Computed values

We ran evGW0@PBEsol on trigonal CaSiSeO₆ in P312 and found that its calculated E_gap is 6.17 eV.
When tetragonal CdP₂ in I4₁22 is calculated with PET-OMAD-S (machine-learned potential), the stiffness matrix element C44 is 41.52 GPa, the max. Γ phonon freq. (computed cell) is 447.1 cm-1 and the νH is 0.277.
We ran PET-OMat-S (machine-learned potential) on monoclinic LiLu₂RuO₆ in P2₁/c (uniaxial strain ε = -1.6% along [010]) (remark: without LO-TO splitting) and found that its highest optical phonon frequency at Γ is 663 cm-1.
When hexagonal CuAlS₂ in P6₃/mmc (uniaxial strain ε = +2.4% along [11-20]) is calculated with r2SCAN+D3(BJ)-ATM (remark: without LO-TO splitting), the highest optical phonon frequency at Γ is 503 cm-1. Experimentally, unstrained CuAlS2 (I-42d) has a highest zone-centre phonon of 446 cm⁻¹ (single crystal, 300 K, Raman scattering).